Calculated properties

BaCuCl (space group P4/nmm) was studied in r²SCAN, where its average volume per atom equals 32.2 Å3/atom.

Within r²SCAN, orthorhombic perovskite NaMgH3 is found to have an average volume per atom of 11.0 Å3/atom. Experiment gives it a volume of 11.39 Å³/atom (diffraction).

Within r²SCAN+rVV10, Cs2I5Br (space group Cm) is found to have an average volume per atom of 45.8 Å3/atom.

ZrAs2 (space group I4/mmm) was studied in r²SCAN, where its average volume per atom equals 19.4 Å3/atom. Experiment gives ZrAs2 (Pnma) a volume of 18.87 Å³/atom (diffraction).

Within optB86b-vdW, KHgSb (space group P63/mmc) is found to have an average volume per atom of 33.9 Å3/atom.

Within r²SCAN, K2Pd2In (space group P21/m) is found to have an average volume per atom of 38.2 Å3/atom.

Within r²SCANh, BaCuAs (space group P63/mmc) is found to have an average volume per atom of 25.1 Å3/atom.

SrAg2ZrF8 (space group I422) was studied in r²SCAN, where its average volume per atom equals 14.8 Å3/atom.

LiCoBeAl (space group P4mm) was studied in r²SCAN, where its average volume per atom equals 11.8 Å3/atom.

Ti2Hg2C (space group P-3m1) was studied in r²SCAN, where its average volume per atom equals 16.1 Å3/atom.

CsCd4AsS3 (space group P3m1) was studied in r²SCAN+rVV10, where its average volume per atom equals 27.3 Å3/atom.

LiH2PO4 (space group Cc) was studied in r²SCAN, where its average volume per atom equals 9.7 Å3/atom. Experiment gives LiH2PO4 (Pna21) a volume of 10.29 Å³/atom (diffraction).

K2Pd(CN)4 (space group P21/c) was studied in HSE, where its average volume per atom equals 21.3 Å3/atom. In experiments on K2Pd(CN)4 (P21/c), the volume is 20.44 Å³/atom (diffraction).

Zr2SnB2 (space group P-6m2) was studied in GGA-PBEsol, where its average volume per atom equals 14.8 Å3/atom.

PdHfSe2S2 (space group P-3m1) was studied in r²SCAN+rVV10, where its average volume per atom equals 22.3 Å3/atom.

NiCoMn2O6 (space group R3) was studied in r²SCAN+U, where its average volume per atom equals 9.6 Å3/atom.